Simulation summary

Compound; Symmetry; System; measured; Functional; Result
I; Cmcm, #63; -; I (orthorhombic, Cmce): density = 4.94 g/cm³ (293 K); rev-vdW-DF2; "volumetric mass density 5.11 g cm⁻³; energy relative to the most stable decomposition products -13 meV/atom"
Hf2NbN2; I4/mmm, #139; -; -; DFT (r2SCAN); theoretical band gap 0.00 eV
K2CoPdF6; P4/mmm, #123; -; -; r2SCAN linear response; "spin-wave bandwidth (linear response) 346 meV; linear-response Curie–Weiss temperature Θ_CW -444 K; magnon velocity v_m calculated by the linear-response method 41.4 km s⁻¹; mean-field T_N from linear-response exchange constants 875 K"
Yb2ScTaO6; Fm-3m, #225; -; -; hybrid DFT (HSE06); theoretical band gap 2.38 eV
Cu2O(SeO3); R3m, #160; -; -; DFT (r2SCAN); formation enthalpy -0.65 eV atom⁻¹
LuOCl; Pmmn, #59; -; -; DFT (r2SCAN); V/N 21.6 Å^3/atom
Rb2CuCoCl6; I4/mmm, #139; -; -; r2SCAN+rVV10; total magnetic moment per atom 0.00 μB/atom
K2S2O7; C2/c, #15; -; -; r2SCAN+rVV10; total magnetic moment per atom 0.00 μB/atom
HfV2N; P4/nmm, #129; -; -; DFT (r2SCAN); "volumetric mass density 9.41 g cm⁻³; energy relative to the most stable decomposition products 36 meV/atom; cohesive energy (E_coh) 6.11 eV atom⁻¹; density of states at the Fermi level 0.56 per eV per atom"
SrNi2; P6_3/mmc, #194; -; -; DFT (r2SCAN); "maximum local magnetic moment 0.45 μ_B; J_s 0.11 T; abs((N_↑ − N_↓)/(N_↑ + N_↓)) at E_F 42 %; min(E_non-FM) − E_FM 3 meV per magnetic atom"
BaCoTeO6; P6_322, #182; -; -; r2SCAN+U; "volumetric mass density 5.39 g cm⁻³; energy relative to the most stable decomposition products 0 meV/atom"
V3WMn8Al2Si2; P4/mmm; -; -; DFT-PBEsol; theoretical band gap 0.00 eV
ZnIn2S4; C2/m, #12; -; -; DFT-PBE; formation enthalpy -0.52 eV atom⁻¹
Sr2Mn2O5; Cmcm, #63; -; Sr2Mn2O5 (Pbam): ordered moment = 3.44 μB (for Mn, at 20 K, by neutron diffraction, on a powder); r2SCAN+U; "maximum local magnetic moment 2.95 μ_B; J_s 0.00 T; min(E_non-FM) − E_FM -268 meV per magnetic atom"
BaB2C2; I4/mcm, #140; NM calculation; -; DFT (r2SCAN); "volumetric mass density 4.57 g cm⁻³; cohesive energy (E_coh) 6.23 eV atom⁻¹"
CsCoS2; Cmcm, #63; transition: Néel; -; r2SCAN linear response; linear-response Curie–Weiss temperature Θ_CW -1760 K